Simulation summary

Formula & Symmetry & System & Functional & Remark & Computed smallest direct gap [eV] & observed \\
\hline
InGaAl2P4 & P3m1 & (11-20) surface, 7.8 Å film & HSE06@PBE & - & 2.549 & - \\
BiSbTe3 & R3m & sheet, 2 layers & optB86b-vdW & - & 0.544 & - \\
Bi₂SSeTe & R3m & freestanding sheet, 1 ML & HSE06@PBE & - & 1.681 & - \\
HfSn$_3$S$_8$ & No. 164 & free-standing 2D crystal, 2-layer slab & HSE06@PBE & - & 1.905 & - \\
BaClBr & No. 129 & - & PBE0@PBE & - & 6.353 & - \\
(010) Mg$_2$ZnO$_3$ surface & No. 71 & 4.2 Å thick film & LDA & - & 2.242 & - \\
Ga2PAs & P3m1 & (11-20) surface, 5.9 Å film & HSE06@PBE & - & 2.107 & GaP0.5As0.5 (alloy, F-43m): smallest direct gap = 2.04 eV (polycrystal, 1e+17 carriers per cm³, 300 K, electroreflectance) \\
(11$\bar{2}$0) CdZnO$_2$ surface & No. 160 & 6.6 Å thick film & LDA & - & 0.865 & - \\
geikielite (MgTiO3) & R-3 & - & HSEsol & - & 5.232 & band gap = 3.7 eV (298 K) \\
(10$\bar{1}$0) B4 zinc oxide surface & - & 11.4 Å thick film & HSE06 & - & 2.446 & bulk ZnO (P63mc): band gap = 3.34 eV \\
Tl2O & R-3m & sheet, 1 layer & HSE06 & - & 1.396 & - \\
(10$\bar{1}$0) PbCdTe$_2$ surface & No. 166 & 7.8 Å thick film & HSE06 & - & 1.427 & - \\
Ga$_2$AlP$_3$ & No. 119 & - & RPBE & - & 1.883 & - \\
Nb$_2$S$_5$ & No. 59 & - & HSE06 & doubtful: the step to a band edge, which was taken from another method's bands, may not hold here & 1.341 & - \\
(11$\bar{2}$0) In$_3$P$_2$As surface & No. 156 & 8.3 Å thick film & HSE06 & - & 1.929 & - \\
BiSbSeTe$_2$ & No. 160 & free-standing 2D crystal, 2-layer slab & PBE0@PBE & - & 1.219 & - \\
Ga2AlSbAs2 & Imm2 & (100) surface, 8.3 Å film & HSE06@PBE & - & 1.382 & - \\
(11$\bar{2}$0) Pb$_2$SSe surface & No. 166 & 4.3 Å thick film & PBEsol & - & 1.805 & bulk PbS0.5Se0.5 (alloy, Fm-3m): band gap = 0.33 eV (300 K) \\
(11$\bar{2}$0) Al$_2$PAs surface & No. 160 & 7.9 Å thick film & WC & - & 1.482 & - \\
Cd5S3Se2 & R3m & (11-20) surface, 6.4 Å film & MS2 & - & 1.899 & - \\
(100) orthorhombic copper germanium selenide surface & - & 10.1 Å thick film & PBE & doubtful: the gap is so narrow that the bands may be crossed or inverted & 0.043 & bulk Cu2GeSe3 (Imm2): band gap = 0.78 eV \\
Cd$_2$In$_2$O$_5$ & No. 164 & - & HSE06@PBE & - & 1.747 & - \\
rock-salt BaTe & Fm-3m & (110) surface, 4.9 Å film & HSE06 & - & 3.146 & - \\
rubidium hexafluorostannate (Rb$_2$SnF$_6$) & No. 164 & (10$\bar{1}$0) slab, 10.7 Å thick film & HSE06@PBE & - & 7.670 & - \\